Task: estimate the DFT (LDA) result for ZrGe2SiO8 (Imm2, No. 44).
Answer: energy relative to the Cmm2 ordering -4.754 meV/atom

Q: What does DFT (LDA) give for TaWS3Se (P3m1, No. 156)?
A: The density of states within about 0.2 eV of the Fermi energy is 0.409 states/eV per atom.

Q: What does HSE06@PBE give for Li2TaNbO6 (C2, No. 5) (-4.5% biaxial strain parallel to (001))?
A: The theoretical lowest direct band-gap energy E_dir is 5.323 eV.

Q: What does DFT-PBE give for rutile NbO2 (P42/mnm)?
A: The ΔEf is -2.54 eV per atom.
As measured, it has a formation enthalpy of -190.9 kcal/mol (tetragonal, TiO2 type, 298 K).

Q: What does DFT-PBE give for InGa2AlSb4 (Pm, No. 6)?
A: The average volume per atom is 31.7 Å3/atom.

Task: estimate the DFT-PBEsol result for Cs2Pb2Br3Cl3 (R-3m, No. 166) (+2% biaxial strain parallel to (0001)).
Answer: average volume per atom 38.2 Å3/atom

Q: What does PET-OMAD-S (machine-learned potential) give for GaAlPSb (P3m1) (+2% biaxial strain in the (0001) plane)?
A: The energy relative to the unstrained structure is 7.093 meV/atom and the mean in-plane stress (negative in compression) is 2.241 GPa.

Task: estimate the DFT-PBE result for B2 RhAl.
Answer: average volume per atom 13.5 Å3/atom

Task: estimate the SevenNet-l3i5 (machine-learned potential) result for Ga2AlAs3 (I-4m2, No. 119).
Answer: bulk elastic modulus 62 GPa

Task: estimate the DFT-HSE06 result for 1T-SnSe2 (P-3m1, No. 164).
Answer: theoretical lowest direct band-gap energy E_dir 1.540 eV
In experiments on it, the smallest direct gap is 1.62 eV (optical measurement).

Task: estimate the HSE06@PBE result for a sheet of HfZrO3Te (+2% uniaxial strain along a shortest lattice vector, other dimensions held) (remark: doubtful).
Answer: electron affinity χ 3.88 eV

Q: What does MACE-MPA-0+D3(BJ) (machine-learned potential) give for wurtzite GaN (remark: without LO-TO splitting)?
A: The ω_max(Γ) is 671 cm-1.
In the lab, it shows a highest zone-centre phonon of 692 cm⁻¹ (300 K, inelastic x-ray scattering).

Task: estimate the HSE06@PBE result for Bi2S2ICl (Pmn21, No. 31).
Answer: theoretical lowest direct band-gap energy E_dir 2.751 eV

Task: estimate the optB88-vdW result for ordered In0.5Ga0.5Se (R3m, No. 160) (remark: without LO-TO splitting).
Answer: ω_max(Γ) 256 cm-1

Q: What does MACE-MPA-0 (machine-learned potential) give for Sn2Ge4Se3Te3 (Cm, No. 8)?
A: The ΔEf is -0.22 eV per atom.

Task: estimate the WC result for TaRu (P4/mmm) (+3.6% uniaxial strain along [100]).
Answer: average volume per atom 15.7 Å3/atom
Measurements on unstrained TaRu (P4/mmm) find a volume of 15.79 Å³/atom (diffraction).

Task: estimate the DFT-PBEsol result for IrNi3Si4 (Pm, No. 6).
Answer: density of states within about 0.2 eV of the Fermi energy 0.271 states/eV per atom

Q: What does GLLB-SC give for Ag2PbO2 (C2/c, No. 15) (-1.5% biaxial strain parallel to (001)) (remark: doubtful)?
A: The hole conductivity effective mass (directional harmonic mean) is 1.207 m_0.

Task: estimate the PET-OMat-S (machine-learned potential) result for ordered PtGe0.5Si0.5 (Pmc21, No. 26).
Answer: average volume per atom 16.1 Å3/atom

Task: estimate the DFT-PBEsol result for Ba2LaTaO6 (C2/m, No. 12) (-2% biaxial strain parallel to (001)).
Answer: d_max from Ta to its first coordination shell 2.002 Å and lattice strain perpendicular to the (001) planes 2.092 %

Task: estimate the DFT-PBE result for GaAlP2 (Cm) (-1.5% uniaxial strain along [010]).
Answer: energy relative to the unstrained structure 2.002 meV/atom and longitudinal stress in uniaxial tension (+) or compression (−) -1.984 GPa

Q: What does DFT-PBE give for YCo4Ge6 (I-42m, No. 121)?
A: The ΔEf is -0.39 eV per atom.

Q: What does DFT-PBE give for ordered PbSe0.5Te0.5 (R-3m, No. 166)?
A: The ΔEf is -0.49 eV per atom.

Q: What does DFT-PBE give for InYO3 (P3m1, No. 156)?
A: The ΔEf is -2.42 eV per atom.

Task: estimate the HSEsol result for GdGa3O6 (C2/m).
Answer: theoretical energy band gap 4.00 eV

Q: What does DFT-PBE give for MgAgAuSn (F-43m, No. 216)?
A: The density of states within about 0.2 eV of the Fermi energy is 0.307 states/eV per atom.

Task: estimate the SevenNet-l3i5 (machine-learned potential) result for Mg3InGaO6 (R3m, No. 160).
Answer: VRH shear modulus G 51.11 GPa, VRH Young's modulus 135.3 GPa, C11 199.2 GPa, C12 103.4 GPa, C13 84.87 GPa and C33 204.1 GPa

Q: What does MACE-MPA-0 (machine-learned potential) give for Ga4Al4N3As5 (Pm, No. 6)?
A: The average volume per atom is 18.1 Å3/atom.

Task: estimate the PBE+U result for rutile-type NiF2.
Answer: maximum local spin moment 1.793 μB
Experiment gives it an ordered moment of 2 μB (tetragonal, for Ni, 23 K).

Q: What does DFT-PBEsol give for Sr2PNbO6 (P4/mmm, No. 123)?
A: The average volume per atom is 12.6 Å3/atom.

Task: estimate the DFT-PBEsol result for RbCuVN2 (P-4m2, No. 115).
Answer: a-axis length 3.507 Å, lattice parameter c 6.408 Å, ρ 4.803 g/cm³ and average nearest-neighbor distance 2.158 Å

Task: estimate the DFT (LDA) result for CsCl-type PdIn (under uniaxial strain of -3% in the [110] direction, other dimensions fixed).
Answer: density of states within about 0.2 eV of the Fermi energy 0.335 states/eV per atom and mean magnitude of the group velocity on the Fermi surface 10.65 10⁵ m/s